Simulation summary

| Compound | Symmetry | System | measured | Theory | Result |
|---|---|---|---|---|---|
| Fe2CoSn (331) surface | F-43m, #216 | - | - | r2SCAN meta-GGA | E_surf 1.5 J/m2 |
| InTe2Se | P21/m, #11 | - | - | r2SCAN+rVV10 | G-modulus 12 GPa; modulus of elasticity 32 GPa |
| Zr5CrSb2 | I4/mcm | (100) surface | - | RPBE | energy of nitrogen adsorption with the revised Perdew–Burke–Ernzerhof (RPBE) functional -1.89 eV |
| Na4SnSe4 | P-421c, #114 | - | - | r2SCAN meta-GGA | magnetization M 0.0 μB per atom |
| Ag2ZnSiS4 | Pc, #7 | - | optical gap 3.28 eV (at an unstated temperature, by diffuse reflectance spectroscopy), density 4.366 g/cm³ (monoclinic, calculated from X-ray cell) | r2SCANh | computed minimum vertical gap between the valence and conduction bands 3.06 eV; computed band gap with SOC 2.93 eV; volumetric mass density 4.35 g cm⁻³; energy above the lowest-energy combination of other phases -18 meV atom⁻¹ |
| Au2Bi3 | P63/mmc, #194 | - | - | r2SCAN+rVV10 | G-modulus 9 GPa; modulus of elasticity 27 GPa |
| La17Sn6WO36 | P1 | (1-20) surface | - | r2SCAN meta-GGA | E_surf 0.5 J/m2 |
| chalcopyrite copper aluminium diselenide | - | - | volume 21.54 Å³/atom (diffraction) | r2SCAN+rVV10 | atomic volume 21 A^3/atom |
| BaPO3F | P21/c | - | - | r2SCAN meta-GGA | magnetization M 0.0 μB per atom |
| NiGeO2 | P21 | - | - | r2SCAN+U | computed minimum vertical gap between the valence and conduction bands 2.32 eV; computed band gap with SOC 2.24 eV |
| K2BaSnTe4 | I-42m | - | - | r2SCAN+rVV10 | formation energy -1.2 eV/atom |
| Eu3HgO | Pm-3m, #221 | - | - | r2SCAN, for its lowest face | surface energy γ 0.60 J/m2; work function 2.65 eV |
| Pb2MoO5 | C2/m | (110) surface | - | r2SCAN meta-GGA | E_surf 0.3 J/m2 |
| CaCo2Si3 | I4/mmm | - | - | r2SCAN+rVV10 | computed band-gap energy 0.0 eV |
| Ca4HfN4 | P-1 | - | - | HSE06 hybrid DFT | computed minimum vertical gap between the valence and conduction bands 2.28 eV; computed band gap with SOC 2.15 eV |
| hexagonal divanadium nitride | - | Mo as a dilute alloying solute | - | r2SCAN meta-GGA | solution energy of Mo on the V site 0.64 eV; solution energy of Mo on the V site at saturation 0.64 eV; ΔV per Mo-for-V substitution 3.0 Å³; Mo–vacancy binding energy for Mo on the V site 0.51 eV |
| Mg2CdO3 | P-3m1, #164 | - | - | derived from a search for surface states (r2SCAN) | surface band gap as a percentage of the bulk gap at the semi-local level 92 % |
| CuZn2AlO4 | Fmm2, #42 | non-spin-polarized | - | r2SCAN meta-GGA | computed band-gap energy 0.5 eV |
| B2 YIn (211) surface | Pm-3m, #221 | - | - | r2SCAN meta-GGA | vacuum work function 3.3 eV |
| gallium orthophosphate (GaPO4) | C2221, #20 | - | - | SCAN | magnetization M 0.0 μB per atom |
| Ti4VN4 (001) surface | I4/m, #87 | - | - | r2SCAN meta-GGA | vacuum work function 3.0 eV |
| Cu3In3O8 (010) surface | P21/c, #14 | - | - | r2SCAN meta-GGA | E_surf 1.1 J/m2 |
| CaMgS2 | R-3m, #166 | neutral V_S defect, under sulfur-rich conditions | - | r2SCAN meta-GGA | formation energy E_f 5.1 eV |
| PtIrTe3 | R-3m, #166 | - | - | r2SCAN+rVV10 | volumetric mass density 10.78 g cm⁻³; energy above the lowest-energy combination of other phases 50 meV atom⁻¹; crystal binding energy relative to isolated atoms 4.57 eV/atom; D(EF) 0.53 per eV per atom |